Computed values

orthorhombic O2Sn in Pnma by GW (G₀W₀@PBEsol) => computed minimum direct band gap 2.733 eV [experiment: O2Sn (rutile, P42/mnm): band gap = 3.7 eV]
ilmenite-type MgSnO3 in R-3 by r2SCAN+D3(BJ) (remark: doubtful: it includes the strain energy of another functional's geometry) => formation enthalpy -2.37 eV/atom
tetragonal Cd4MgTe5 in I-4m2 by HSE06 (remark: without LO-TO splitting) => maximum zone-center phonon frequency (no LO-TO splitting) 268 cm-1
orthorhombic NO2TiY in I2_12_12_1 by PBEsol => minimum optical phonon frequency ω_min at the Γ point (imaginary modes negative) 42.00 cm-1, orientationally averaged electronic relative permittivity ε_r,∞ 8.076, long-wavelength index of refraction (isotropic average) 2.842
rhombohedral Pb5S2Se3 in R3m by PBEsol (remark: without LO-TO splitting) => maximum zone-center phonon frequency (no LO-TO splitting) 238 cm-1
VSn2S5Se in P3m1, on the lattice of ZrSn2S5Se by rVV10 => electronic DOS in a window of about ±0.2 eV centered on the Fermi energy 0.427 states/eV per atom, spin polarization near the Fermi level 87.36 %, largest atomic spin magnetic moment 1.310 μ_B
monoclinic CdMg2Te4Zn in Cm by HSE06 => formation enthalpy -0.81 eV/atom
monoclinic S4SnSr2 in P2_1/m by r2SCAN => average volume per atom 27.3 Å^3/atom [experiment: S4SnSr2 (Ama2): volume = 26.61 Å³/atom (diffraction)]
orthorhombic BiCdPSi in I2_12_12_1, ε_[010] = +2.4%, uniaxial by r2SCAN (remark: without LO-TO splitting) => maximum zone-center phonon frequency (no LO-TO splitting) 415 cm-1
cubic MgTe in Fm-3m by r2SCAN (remark: without LO-TO splitting) => maximum zone-center phonon frequency (no LO-TO splitting) 145 cm-1 [experiment: MgTe (phase not stated): zone-centre TO phonon = 235 cm⁻¹ (300 K, Raman spectroscopy)]
tetragonal HgPtTi in P4/nmm, strained +2.4% in shear between [100] and [001] by HSE06 => electronic DOS in a window of about ±0.2 eV centered on the Fermi energy 0.490 states/eV per atom, strain energy E_s 1.178 meV atom⁻¹, shear stress component 0.864 GPa
Pd3Cu in Pmmm by PBEsol => minimum optical phonon frequency ω_min at the Γ point (imaginary modes negative) 95.63 cm-1, electron-phonon coupling strength λ 0.389, electron MFP at 300 K 8.292 nm
monoclinic GaIn3PSb3 in Pm by r2SCAN => shortest P nearest-neighbour distance 2.451 angstrom, d_max from P to its first coordination shell 2.666 angstrom
orthorhombic Al5Ir in Pmmm, +1.6% biaxial strain parallel to (010) by r2SCAN => d_max from Ir to its first coordination shell 2.907 angstrom, relative change in the (010) interplanar spacing -1.464 %
tetragonal CHfNTi in I-4m2 by r2SCAN => electronic DOS in a window of about ±0.2 eV centered on the Fermi energy 0.291 states/eV per atom
RbLi2BN2 in I4/mmm by PET-OMAD-S+D3(BJ) (machine-learned potential) => formation enthalpy -0.85 eV/atom